YScInN3 (P3m1) (-2.25% biaxial strain in the (10-10) plane) was studied in DD-RSH-CAM, where its calculated Eg^dir equals 3.166 eV.
Within r²SCAN, ZnY2O4 (Fd-3m) is found to have a calculated Eg^dir of 3.189 eV.
Mg3ZnO4 (Pm-3m) was studied in N12, where its calculated Eg^dir equals 3.838 eV.
Within HSE, Mg2Hg2STe3 (R3m) is found to have a calculated Eg^dir of 0.188 eV.
AgTlI2 (I4/mcm) (at 1 GPa) was studied in DD-r2SCANH, where its calculated Eg^dir equals 2.575 eV.
Cu3Sc3SiSe8 (P-4) was studied in WC, where its calculated Eg^dir equals 1.317 eV.
CsNS3 (R3m) (on the lattice of FrNS3) was studied in MS-B86bl (remark: doubtful: the gap is so narrow that the bands may be crossed or inverted), where its calculated Eg^dir equals 0.082 eV.
Ga2AlBN4 (P-42m) (+2.25% shear strain between [100] and [001]) was studied in AM05, where its calculated Eg^dir equals 2.974 eV.
Sr4As2ClBr (P2/m) (+2% biaxial strain in the (100) plane) was studied in HISS, where its calculated Eg^dir equals 2.266 eV.
Cs3Rb2CuSb2 (R-3m) was studied in HSE, where its calculated Eg^dir equals 1.886 eV.
GeSi5C6 (P3m1) (on the lattice of SnSi5C6) was studied in evGW0@PBEsol, where its calculated Eg^dir equals 4.054 eV.
Within LC-ωPBE, Hg8S3SeTe4 (P3m1) (on the lattice of Cd8S3SeTe4) is found to have a calculated Eg^dir of 3.967 eV.
Within N12-SX, RbK2LaBr6 (R3) (+1% biaxial strain in the (0001) plane, other dimensions held) is found to have a calculated Eg^dir of 5.848 eV.
PbCd2SeTe2 (Cm) (+1.5% uniaxial strain along [010], other dimensions held) was studied in HSEsol, where its calculated Eg^dir equals 2.027 eV.
Within HSE, ilmenite-type sodium metaniobate (R-3) (+1% biaxial strain in the (0001) plane) is found to have a calculated Eg^dir of 5.594 eV. Experimentally, unstrained NaNbO3 (Pbcm) has a smallest direct gap of 4.45 eV (295 K, spectroscopic ellipsometry).
Within HSE, Cs4AuBr3 (Cmmm) is found to have a calculated Eg^dir of 4.066 eV.